DFT results

At the r²SCAN+D4 level, triclinic C₁₇H₁₅NO₄ [P1] (at 1.5 GPa) shows an atomic volume of 8.5 Å3/atom. Measurements on C17H15NO4 (P1) at ambient pressure find a volume of 10.02 Å³/atom (293 K, diffraction). According to HSE06, rhombohedral IrLiO₆Sn₂ [R3] has a computed bandgap energy of 1.70 eV. At the PBEsol level, Ba2TlO3F [P4/nmm] (on the lattice of Ba2InO3F) shows an electron effective mass of 0.31 m0. According to r²SCAN+rVV10, orthorhombic CoMnSb₃ [Cmmm] has a net magnetic moment μ of 0.80 μB/atom. At the AM05 level, La3SnN2 [I4/mmm] (on the lattice of La3SnO2) shows a computed bandgap energy of 0.00 eV. According to r2SCAN, orthorhombic Pt₃V₂ [Immm] has a maximum first-shell bond length around platinum of 2.798 Å. According to r²SCAN+D3(BJ), tetragonal BaIn₂O₄ [I4/mmm] has an atomic volume of 14.7 Å3/atom. As measured, BaIn2O4 (P21/c) has a volume of 14.68 Å³/atom (diffraction). At the optPBE-vdW level, monoclinic C₈H₄N₂O₂ [P2₁/c] shows an electron effective mass of 3.01 m0. At the r2SCAN level, orthorhombic Ca₂CdO₃ [Immm] shows an atomic volume of 13.5 Å3/atom. At the PBEsol level, orthorhombic Ag₃BiInSn₃ [Pmm2] shows a density of states within about 0.2 eV of the Fermi energy of 0.441 states/eV per atom. According to PET-OMat-S (machine-learned potential), c-Hf₃N₄ (-2.4% uniaxial strain along [111]) has a strain energy of 5.986 meV/atom and a uniaxial stress σ (positive in tension) of -7.479 GPa. According to HSE06, hexagonal Al₂NbNi₄Sc [P6̄m2] has an elastic constant C33 of 229.0 GPa, an elastic constant C44 of 40.47 GPa, a Poisson's ratio (Voigt–Reuss–Hill average) of 0.344, a longitudinal wave speed cL in a polycrystal of 5.934 km s⁻¹, a vt (polycrystal) of 2.893 km s⁻¹ and a Debye temperature from elastic constants of 403.0 K. At the PET-OMat-S (machine-learned potential) level, orthorhombic AgS₂Tl [Amm2] shows a formation energy per atom of -0.11 eV/atom. According to PBEsol, tetragonal Fe₃RhTa₄ [P4/mmm] has an atomic volume of 14.4 Å3/atom. At the MACE-MPA-0 (machine-learned potential) level, cubic Al₂Ir [Fm3̄m] shows an arithmetic mean of the Voigt and Reuss shear moduli of 44.15 GPa, a Young's modulus (Voigt–Reuss–Hill average) of 119.7 GPa, an elastic constant C11 of 180.4 GPa, an elastic constant C12 of 117.5 GPa, an elastic constant C44 of 55.38 GPa and a Poisson's ratio (Voigt–Reuss–Hill average) of 0.356. At the DD-r²SCANH level, trigonal O₆PbTeW [P3] shows a computed bandgap energy of 4.62 eV. According to PET-MAD-S 1.6 (machine-learned potential), YScTe [P4/nmm] (remark: without LO-TO splitting) has a highest optical phonon frequency at Γ of 276 1/cm. According to MACE-MPA-0 (machine-learned potential), anticotunnite Li₂O has an atomic volume of 8.1 Å3/atom. In experiments on Li2O (Fm-3m), the volume is 8.23 Å³/atom (diffraction). At the r2SCAN level, monoclinic C₂Sc₃Y₃ [C2] shows an atomic volume of 22.6 Å3/atom. At the rev-vdW-DF2 level, trigonal NbSe₂Sn₂Te₄ [P3m1] shows a density of states within about 0.2 eV of the Fermi energy of 0.550 states/eV per atom. At the PBEsol level, rhombohedral AlInTe₆Zn₃ [R3] shows an atomic volume of 30.2 Å3/atom. At the HSE06 level, cubic AsTe [Fm3̄m] (+2.4% shear strain between [001] and [110]) shows a density of states within about 0.2 eV of the Fermi energy of 0.470 states/eV per atom and an average Fermi velocity of 16.41 10⁵ m/s. At the r2SCAN level, tetragonal BCCu₂In₂Rh₄ [I4/mmm] (+4.5% shear strain between [110] and [001]) shows an average nearest-neighbor distance of 2.166 Å, a shortest Cu nearest-neighbour distance of 1.974 Å and a maximum first-shell bond length around copper of 2.045 Å. According to rev-vdW-DF2, monoclinic SSeTl [P2₁/c] (remark: doubtful: the cell's symmetry or starting geometry may have kept it from a lower structure) has an atomic volume of 29.1 Å3/atom.